Calculated properties

PET-OMat-S (machine-learned potential) gives NaCl-type CdTe (-0.75% uniaxial strain along [110]) a mean atomic volume of 28.8 A^3/atom. As measured, unstrained CdTe (F-43m) has a volume of 34.01 Å³/atom (diffraction).
PBEsol gives hafnium titanium sulfide (HfTiS<sub>4</sub>) (P-4m2, #115) a mean atomic volume of 18.6 A^3/atom.
PBE+D3(BJ) gives titanium indium bismuth arsenide (TiIn<sub>2</sub>Bi<sub>2</sub>As) (P-6m2, #187) (remark: not the ground state) a mean atomic volume of 32.9 A^3/atom.
LDA gives platinum palladium nickel silicide (PtPd<sub>2</sub>NiSi<sub>4</sub>) (Pm, #6) (-1% biaxial strain in the (001) plane) a mean atomic volume of 13.6 A^3/atom.
PBE predicts that CrTiCN (R3m, #160) (remark: not the ground state) has a mean atomic volume of 9.3 A^3/atom.
PBEsol predicts that Al2PAs (R3m) (+1.5% uniaxial strain along [0001]) has a mean atomic volume of 21.8 A^3/atom.
PBE predicts that InCuGa2O4 (P-6m2) has a mean atomic volume of 12.3 A^3/atom.
PBE+D3 predicts that Sn<sub>2</sub>GeSi (P-4m2, #115) (-1.5% biaxial strain in the (001) plane) has a mean atomic volume of 28.3 A^3/atom.
SevenNet-l3i5 (machine-learned potential) gives HgBaOSe (Pm, #6) a mean atomic volume of 25.4 A^3/atom.
PBEsol predicts that scandium magnesium tin oxide (Sc<sub>2</sub>MgSnO<sub>6</sub>) (P-6m2, #187) has a mean atomic volume of 11.9 A^3/atom.
LDA gives cubic GaSb (+1.5% uniaxial strain along [110]) a mean atomic volume of 28.0 A^3/atom.
PET-OMat-S (machine-learned potential) gives TiWO5 (Pm) a mean atomic volume of 12.4 A^3/atom.